DFT results

formula	symmetry	system	functional	remark	result	experiment
zirconium osmium telluride (Zr$_2$OsTe$_2$)	#164	-	r2SCAN+rVV10	-	calculated energy gap 0.00 eV	-
Y2NiMnO6	P21/c	-	r2SCAN+U	-	largest site-resolved magnetic moment 2.71 μ_B; magnetic polarization J 0.54 T; energy of the lowest non-ferromagnetic order relative to the ferromagnetic state 5.6 meV per magnetic atom	ordered moment 3.12 μB (for Mn, 10 K, neutron powder diffraction), saturation moment per atom 0.485 μB (polycrystal, magnetisation at 5 K and 5 T)
zinc manganese sulfide (ZnMnS$_2$)	#115	-	r2SCAN	-	heat of formation -1.05 eV per atom	-
BiAsO$_3$	#11	-	PBE	-	net spin moment 0.00 μ_B/atom	-
TiCl3	C2/c	bands: r2scan	constrained RPA (on r2SCAN's bands without spin)	-	cRPA Hubbard U for the frontier d bands 3.3 eV; Hund's exchange J$_H$ of the frontier d bands from constrained RPA 0.38 eV; cRPA U/W ratio of the frontier d bands 3.07; ratio of the intersite electron-transfer energy cost to the hopping-induced orbital broadening 2.34	-
indium molybdenum fluoride (InMoF$_6$)	#74	-	r2SCAN	-	net spin moment 0.00 μ_B/atom	-
Y$_3$O$_4$Cl	#63	-	HSE06	-	mean atomic volume 16.9 Å³ per atom	-
TbAuBi intermetallic	#186	-	r2SCAN	-	mean atomic volume 27.0 Å³ per atom	-
Pd$_2$Cu$_2$Au$_5$In$_3$ intermetallic	#123	-	r2SCAN	-	bulk modulus 131 GPa	-
Li$_3$Hg intermetallic	#217	-	r2SCAN	-	mean atomic volume 17.9 Å³ per atom	Li3Hg (Fm-3m): volume 17.65 Å³/atom (diffraction)
TlOCN	#46	-	r2SCAN	-	mean atomic volume 17.7 Å³ per atom	-
thallium selenide (TlSe)	#140	-	HSE06+D3	-	heat of formation -0.34 eV per atom	formation enthalpy -61.1 kJ/mol, or -0.317 eV/atom (tetragonal, 298 K)
hafnium tin oxide (Hf$_2$SnO$_6$)	#14	-	r2SCANh	-	calculated energy gap 4.93 eV	-
hafnium iron phosphide (Hf$_4$FeP)	#124	-	r2SCAN	-	largest site-resolved magnetic moment 1.98 μ_B; magnetic polarization J 0.09 T; unsigned degree of spin polarisation at E$_F$ 8 %; energy of the lowest non-ferromagnetic order relative to the ferromagnetic state 13 meV per magnetic atom	-
zinc beryllium nitride (ZnBe$_2$N$_2$)	#139	-	r2SCAN	-	ρ 3.68 g/cm^3; formation energy ΔE$_{cp}$ relative to the most competing phases 26 meV/atom; atomisation energy per atom 4.53 eV per atom	-
Ba$_2$Cd$_2$As$_2$Se	#166	-	PBE	-	net spin moment 0.00 μ_B/atom	-
lanthanum magnesium silicide (LaMgSi$_2$)	#141	-	PBE	-	ρ 4.21 g/cm^3; formation energy ΔE$_{cp}$ relative to the most competing phases -29 meV/atom; atomisation energy per atom 4.29 eV per atom; density of states at the Fermi energy 0.25 per eV per atom	-
CaCu$_2$TeBr$_2$	#12	-	HSEsol	-	calculated minimum vertical gap between the valence and conduction bands 1.53 eV; calculated band gap with SOC 0.39 eV; ρ 4.70 g/cm^3; formation energy ΔE$_{cp}$ relative to the most competing phases 4 meV/atom	-
copper cobalt telluride (CuCoTe$_4$)	#14	-	HSE06	-	calculated energy gap 0.00 eV	-
barium iron oxide (Ba$_3$Fe$_3$O$_8$)	#164	-	r2SCAN	the magnetic order is undecided	net spin moment 0.29 μ_B/atom	-
sodium vanadium chloride (NaVCl$_3$)	#148	-	r2SCAN+U	the magnetic order is undecided	largest site-resolved magnetic moment 2.53 μ_B; magnetic polarization J 0.31 T; energy of the lowest non-ferromagnetic order relative to the ferromagnetic state 0.0 meV per magnetic atom	-
TiFeAl intermetallic	#40	-	r2SCAN	-	net spin moment 0.35 μ_B/atom	-
rubidium lutetium indium oxide (Rb$_3$Lu$_2$InO$_6$)	#8	-	HSE06	-	heat of formation -2.29 eV per atom	-
ErSF	#129	-	r2SCAN	-	ρ 7.72 g/cm^3; formation energy ΔE$_{cp}$ relative to the most competing phases -10 meV/atom	density 7.63 g/cm³ (tetragonal PbFCl type, X-ray density)
Co$_4$ZnAl$_3$ intermetallic	#229	compare: mixture	PBEsol against the same mixture	-	PBEsol energy relative to the mixture of competing phases 7 meV/atom	-
KCdAu3(CN)6	P312	-	r2SCAN	-	net spin moment 0.00 μ_B/atom	-
potassium telluride (KTe$_4$)	#148	-	r2SCAN+rVV10	-	ρ 4.62 g/cm^3; formation energy ΔE$_{cp}$ relative to the most competing phases 117 meV/atom; atomisation energy per atom 2.50 eV per atom	-
zinc beryllium sulfide (ZnBe$_4$S$_5$)	#160	-	HSE06	-	heat of formation -1.11 eV per atom	-
BiTeCl	#186	-	PBE	-	net spin moment 0.00 μ_B/atom	-
Hf5Si3N	P63/mcm	-	r2SCAN	-	mean atomic volume 16.2 Å³ per atom	-
palladium platinum fluoride (PdPtF$_6$)	#148	transition: Curie	r2SCAN fit to orders	-	Curie-Weiss temperature from energy mapping 60 K; width of the magnon spectrum from mapping the energies of magnetic orders onto a spin model 25 meV; D$_{sw}$ (energy-mapping method) 111 meV Å²	Curie-Weiss temperature 22 K (LiSbF6 type)
bismuth chloride (BiCl$_3$)	#63	-	r2SCAN+D4	-	net spin moment 0.00 μ_B/atom	-